First-principles data

cubic Ce2ZnZrO6 (Fm-3m)
functional: SevenNet-0 (machine-learned potential)
lowest q = 0 optical phonon frequency ν_opt (minus sign if imaginary): -291.7 cm^-1

cubic perovskite STO, -0.5% uniaxial deformation along [001]
functional: rigid-ion Morse (force field)
remark: without LO-TO splitting
highest phonon wavenumber at q = 0 (without LO–TO splitting): 696 cm^-1
measured: unstrained SrTiO3 (cubic perovskite, Pm-3m): highest zone-centre phonon 546 cm⁻¹ (earlier experimental reports)

Ca2TiMoO6 (Fm-3m)
functional: PBE
formation energy per atom: -2.68 eV/atom

rhombohedral NaPSSe (R3m)
functional: revPBE+D3(BJ)
average electron effective mass: 0.19 m₀

CuPt-ordered GaP0.5As0.5, constrained to the Al2PAs lattice
functional: HSEsol
calculated Eg^dir: 1.749 eV
measured: GaP0.5As0.5 (alloy, F-43m): smallest direct gap 2.04 eV (polycrystal, 1e+17 carriers per cm³, 300 K, electroreflectance)

cubic Rb2TaNbO6 (Fm-3m), constrained to the K2TaNbO6 lattice
functional: GW (G0W0 from PBE)
calculated Eg^dir: 2.587 eV

sinoite (disilicon dinitride oxide), under biaxial strain of -2% in the (001) plane
functional: PBEsol
elastic strain energy: 9.482 meV per atom
mean in-plane stress σ∥ (positive = tensile): -5.908 GPa

trigonal Zr2GeSiO8 (P3), +0.75% uniaxial deformation along [11-20]
functional: PBEsol
cell volume per atom: 24.1 Å3/atom

orthorhombic BaSrZr2O6 (Pmm2)
functional: rigid-ion Morse (force field)
remark: doubtful; without LO-TO splitting
highest phonon wavenumber at q = 0 (without LO–TO splitting): 872 cm^-1

LiMnAs (P4/nmm), -0.5% biaxial strain in the (001) plane
functional: LDA
D(E) averaged from about 0.4 eV below to about 0.4 eV above EF: 0.356 states/eV per atom
largest atomic spin magnetic moment: 3.181 Bohr magnetons
measured: LiMnAs (P4/nmm): ordered moment 3.72 μB (for Mn, at 1.6 K, by neutron diffraction, on a powder)

B2 AuGd
functional: LDA
formation energy per atom: -0.85 eV/atom

monoclinic Mg3Pb5Se2Te6 (Cm)
functional: LDA
average electron effective mass: 0.25 m₀

CdCePd (P-62m)
functional: SevenNet-0 (machine-learned potential)
formation energy per atom: -0.59 eV/atom

monoclinic HgZn3S3Te (Cm)
functional: r2SCAN
cell volume per atom: 23.1 Å3/atom

hexagonal MgFe6Ga6 (P6/mmm)
functional: MACE-MPA-0 (machine-learned potential)
remark: without LO-TO splitting
highest phonon wavenumber at q = 0 (without LO–TO splitting): 276 cm^-1

rhombohedral In2PI (R3m), at p = 1 GPa
functional: PBE+D3(BJ)
remark: doubtful
average electron effective mass: 0.38 m₀